Formula; Symmetry; Case; Method; Remark; Result; measured
Mg₅STe₄; I4̄m2, No. 119; -; DFT (PBEsol); -; enthalpy of formation -0.9 eV atom⁻¹; -
CdPb₂I₆; P3̄1m, No. 162; ε_biax = -0.75% in the (0001) plane; HSE06+D3; -; calculated band gap 3.2 eV; -
GaKSiSeS₃; P1, No. 1; -; DFT (r2SCAN); -; enthalpy of formation -1.0 eV atom⁻¹; -
In₂Ti₆N; P3̄m1, No. 164; -; PET-OMat-S (machine-learned potential); doubtful: the cell is unstable against strain in DFT; "Voigt–Reuss–Hill shear modulus 57.82 GPa; Hill-averaged Young's modulus 148.6 GPa; stiffness matrix element C11 188.4 GPa; stiffness matrix element C12 75.85 GPa; stiffness matrix element C13 71.11 GPa; stiffness matrix element C33 228.1 GPa"; -
HgBeS₂; I4̄2d, No. 122; -; hybrid DFT (HSE06); -; "calculated smallest direct gap 2.527 eV; direction-averaged hole mass mh (harmonic mean) 0.580 mₑ"; -
GaSc₂N₃; I4/mmm, No. 139; under an applied pressure of 3 GPa; hybrid DFT (HSE06); -; "a-axis lattice constant 3.125 Å; unit-cell parameter c 13.11 Å; density ρ 5.233 g/cm3; average distance from each atom to its closest neighbor 2.136 Å; shortest N nearest-neighbour distance 2.134 Å; first-shell N bond distance (max.) 2.282 Å"; -
BeMg₃N₂O; P4/mmm, No. 123; -; evGW0@r2SCAN; -; calculated band gap 3.1 eV; -
WC-type molybdenum mononitride; -; -; PET-OMAD-S (machine-learned potential); -; "Voigt–Reuss–Hill shear modulus 120.4 GPa; Hill-averaged Young's modulus 321.8 GPa; stiffness matrix element C11 484.9 GPa; stiffness matrix element C12 194.9 GPa; stiffness matrix element C13 259.8 GPa; stiffness matrix element C33 565.7 GPa"; MoN (P63mc): shear modulus = 190 GPa (ultrasonic sound velocities)
Mg6HgO7; Immm; -; PET-OMAD-S (machine-learned potential); -; lowest optical phonon frequency at Γ (imaginary shown as negative) -102.4 cm-1; -
Sr2Hg2PAs; P-6m2; -; WC; -; mean atomic volume 26 Å³ per atom; -
Zn₂Cd₄SSe₅; P3m1, No. 156; -; DFT (PBEsol); -; enthalpy of formation -0.6 eV atom⁻¹; -
ZnAuSc₂Si₂; P6̄m2, No. 187; at the lattice parameters of La₂AuZnSi₂; SevenNet-0 (machine-learned potential); without LO-TO splitting; maximum zone-center phonon frequency (no LO-TO splitting) 309 cm-1; -